DFT results

Task: estimate the r2SCAN meta-GGA result for FrK2Au3Bi2 (No. 166).
Answer: formation energy -0.46 eV/atom

Task: estimate the HSE06 hybrid DFT result for Ni3Al8 (C2/m) (remark: doubtful: it relaxed to a cell whose proportions differ from the given one's by over 8%).
Answer: density of states within about 0.4 eV of the Fermi level 0.241 states/eV per atom

Task: estimate the HISS result for a sheet of ZrS3 (No. 11) (2 layers).
Answer: ionization potential 7.00 eV

Task: estimate the MACE-MPA-0 (machine-learned potential) result for Pb3CdTe4 (No. 166).
Answer: formation energy -0.40 eV/atom

Q: What does DFT-LDA give for a neutral Ni vacancy (next to 4 Al, 4 Cu and 6 Ni) in Ni3CuAl2 (P4/mmm) (24-atom cell, from the pure elements) (remark: doubtful: it includes the strain energy of another functional's geometry)?
A: The formation energy is 1.42 eV.

Q: What does DFT-LDA give for V2MnMo (No. 123)?
A: The theoretical band gap is 0.00 eV.

Task: estimate the TM result for Y8GaSe4S3 (No. 166).
Answer: density of states within about 0.4 eV of the Fermi level 0.360 states/eV per atom

Task: estimate the PBEsol+DMFT result for a sheet of IrNiSe4 (No. 12) (2 layers).
Answer: largest lasting moment of a d shell in the paramagnet 0.043 μB, largest instantaneous moment of a d shell 1.083 μB and mass enhancement of the quasiparticles 1.018

Task: estimate the DFT-LDA result for the (110) facet of K3BAs2 (No. 15) (19.0 Å film).
Answer: electron affinity 1.97 eV

Q: What does HISS+SOC give for K2In2I5Br (No. 1)?
A: The energy of mixing from KInI3 and KInBr3 in the R3 structure is 4.031 meV/atom.

Task: estimate the PBEsol+D3(BJ) result for the (100) surface of AlB5N6 (C2) (11.9 Å film).
Answer: electron affinity 4.83 eV

Task: estimate the r2SCAN meta-GGA result for a neutral missing oxygen atom (v_O) (site 1 of 3) in Sr2ZrTaO6 (No. 2) (30-atom cell, from the pure elements).
Answer: formation energy 6.86 eV

Q: What does DFT (PBEsol) give for a phosphorus atom occupying a gallium lattice site (P_Ga) in alpha-CuGaO2 (25% P)?
A: The theoretical widest gap near the Fermi level is 1.087 eV and the theoretical gap between filled and empty levels is 1.087 eV.
In the lab, undoped CuGaO2 (R-3m) shows a band gap of 2.55 eV (powder, optical absorption).

Task: estimate the r2SCAN meta-GGA result for a neutral Cu vacancy (site 3 of 3) in CaCu12 (C2/m) (26-atom cell).
Answer: density of states within about 0.4 eV of the Fermi level 0.309 states/eV per atom

Task: estimate the HISS result for the (100) facet of gamma-TeO2 (10.7 Å film).
Answer: theoretical smallest direct gap 4.621 eV
As measured, bulk TeO2 (alpha-TeO2 (paratellurite), P41212) has a smallest direct gap of 3.79 eV (powder, diffuse reflectance spectroscopy).

Q: What does r2SCAN meta-GGA give for a neutral rhodium antisite on the zinc site (Rh_Zn) in La6RhZn2 (No. 189) (27-atom cell)?
A: The mean outward shift of the defect site's first shell of neighbours is -0.056 Å and the largest shift of a host atom is 0.432 Å.